LiCoF4 (P21/c), ε_[010] = +1%, uniaxial; GGA-PBE; volume: 11 Å³ per atom; vs experiment: unstrained LiCoF4 (P21/c): volume 10.65 Å³/atom (diffraction)
SnGeSe2, sheet, +3.2% uniaxial strain in its plane, at right angles to a shortest lattice vector, other dimensions held; GGA-PBEsol; lowest optical phonon frequency at Γ (imaginary shown as negative): 59.64 1/cm
L12 HfIr3; r2SCAN+rVV10; average DOS within approximately ±0.2 eV of the Fermi level: 0.636 states/eV per atom; mean Fermi speed: 5.177 10⁵ m/s; Voigt–Reuss–Hill shear modulus: 174.6 GPa; E_VRH: 440.9 GPa; second-order elastic constant C11: 462.0 GPa; second-order elastic constant C12: 234.1 GPa
MgSn2ZnO4 (P3m1); GGA-PBEsol; calculated density: 5.388 g/cm3; avg. NN distance r_NN: 2.052 Å; lattice parameter along the a axis: 3.310 Å; lattice parameter c: 12.70 Å; mean distance d_avg of the 4 nearest atoms from the Sn site: 2.353 Å
TaWRu2 (Pmmm); MACE-MPA-0 (machine-learned potential); E_f: -0.1 eV atom⁻¹
HfTa2C3 (P-3m1), -1.2% (0001) biaxial strain; GGA-PBE; average DOS within approximately ±0.2 eV of the Fermi level: 0.281 states/eV per atom; E_strain: 6.849 meV/atom; average in-plane normal stress (+ tensile, − compressive): -7.408 GPa
ZrGeO4 (Cmmm); GGA-PBE; E_f: -2.4 eV atom⁻¹
TaWCr2P4 (Amm2); r²SCAN; average DOS within approximately ±0.2 eV of the Fermi level: 0.384 states/eV per atom
Sc2Ge2Se5 (P-3m1); rVV10; bulk elastic modulus: 42 GPa
SrRuO3 (Imma); MACE-MPA-0 (machine-learned potential); E − E(I4/mcm): -2.71 meV/atom
HfZrTiTe6 (R3); PBE+D3(BJ); E_f: -0.8 eV atom⁻¹
Cd2BiTaO6 (R-3), -1% biaxial strain in the (0001) plane; GGA-PBE; m_e*: 0.44 mₑ
Sc3AlO6 (R3); GGA-PBE; calculated density: 3.868 g/cm3; avg. NN distance r_NN: 1.990 Å; lattice parameter along the a axis: 5.238 Å; lattice parameter c: 13.97 Å; mean distance d_avg of the 6 nearest atoms from the Sc site: 2.141 Å
TaWTe4, 2D slab, ε_biax = -1% in plane; revPBE; calculated E_gap: 0.0 eV
Zr2CO (R-3m); LDA; average DOS within approximately ±0.2 eV of the Fermi level: 0.300 states/eV per atom; mean Fermi speed: 6.422 10⁵ m/s
LiMnF3 (Pm-3m); HSEsol; calculated E_gap: 3.3 eV